BiAt (C2/m, no. 12), tellurium atom occupying a bismuth lattice site (5-fold site), 1 of 12 replaced | MS0 (remark: doubtful: the moment doesn't fit the electron count, so bands are partly filled on this k-mesh) | net spin moment of the cell 0.519 μB | largest spin moment on one atom 0.156 μB
ordered Zr₀.₂₅Ti₀.₇₅Zn₂ (P3m1, no. 156), neutral missing titanium atom (next to 1 Ti, 12 Zn and 3 Zr), 36-atom supercell | HSEsol | density of states within about 0.4 eV of the Fermi level 0.369 states/eV per atom | spin polarisation near the Fermi level -5.03 % | net spin moment of the cell 14.92 μB | largest spin moment on one atom 1.468 μB
AgPdSr₂(010) surface (P2₁/m, no. 11), thickness t = 4.6 Å | DFT (PBEsol) | work function 2.8 eV
CuLa₂SbS₅ (Ima2, no. 46), bismuth atom occupying an antimony lattice site, 1 of 4 replaced | r2SCAN+SOC | calculated widest gap near the Fermi level 1.499 eV | calculated gap between filled and empty levels 1.499 eV; vs observed: undoped CuLa2SbS5 (Ima2): band gap 2.06 eV
Rh₂B (Pnnm, no. 58) | PBEsol+DMFT | largest lasting moment of a d shell in the paramagnet 0.114 μB | largest instantaneous moment of a d shell 1.274 μB | mass enhancement of the quasiparticles 1.203
Na2BSO4F3 (P-1), Pb substituting for Na (next to 3 F and 3 O), 1 in 8 | DFT-LDA (remark: doubtful: it includes the strain energy of another functional's geometry) | substitution energy 5.1 eV
CaCsHF₂ (P4/mmm, no. 123) | HISS | bulk modulus 41 GPa
ZnYPS (R3̄m, no. 166), free-standing 2D crystal, thickness 1 layer | rev-vdW-DF2 | ionization energy 6.4 eV
theta-aluminum oxide, silver atom occupying an aluminum lattice site (6-fold site), 1 of 12 replaced | hybrid DFT (HSE06) | calculated widest gap near the Fermi level 3.514 eV | calculated gap between filled and empty levels 2.224 eV | net spin moment of the cell 2 μB | largest spin moment on one atom 0.796 μB; vs observed: undoped Al2O3 (θ, C2/m): band gap 7.4 eV
SnInZn₂Ba(100) surface (P4/nmm, no. 129), thickness t = 7.0 Å | hybrid DFT (HSE06) | work function 3.4 eV
CdZn3SeTe3 (R3m), Ga substituting for Cd, 1 in 4 | AM05 (remark: doubtful: it includes the strain energy of another functional's geometry) | substitution energy 0.9 eV
CuRh₅Sc₂B₂ (P4/mbm, no. 127), iron atom occupying a copper lattice site, 1 of 4 replaced | PET-OMat-S (machine-learned potential) | substitution energy 0.1 eV
Ga₄AgCa (C2/m, no. 12) | DFT (PBEsol) | volume 19 Å³/atom
NiTiP (Pnma, no. 62), platinum atom occupying a nickel lattice site, 1 of 8 replaced | DFT (PBEsol) | substitution energy 0.6 eV
Ir₄ZrMg₃ (P4/mmm, no. 123), neutral missing zirconium atom, 32-atom supercell | DFT (r2SCAN) | density of states within about 0.4 eV of the Fermi level 0.496 states/eV per atom
Ga₄V₂Zr(101) surface (I4/mmm, no. 139), thickness t = 8.0 Å | DFT-LDA | density of states within about 0.2 eV of the Fermi level 0.895 states/eV per atom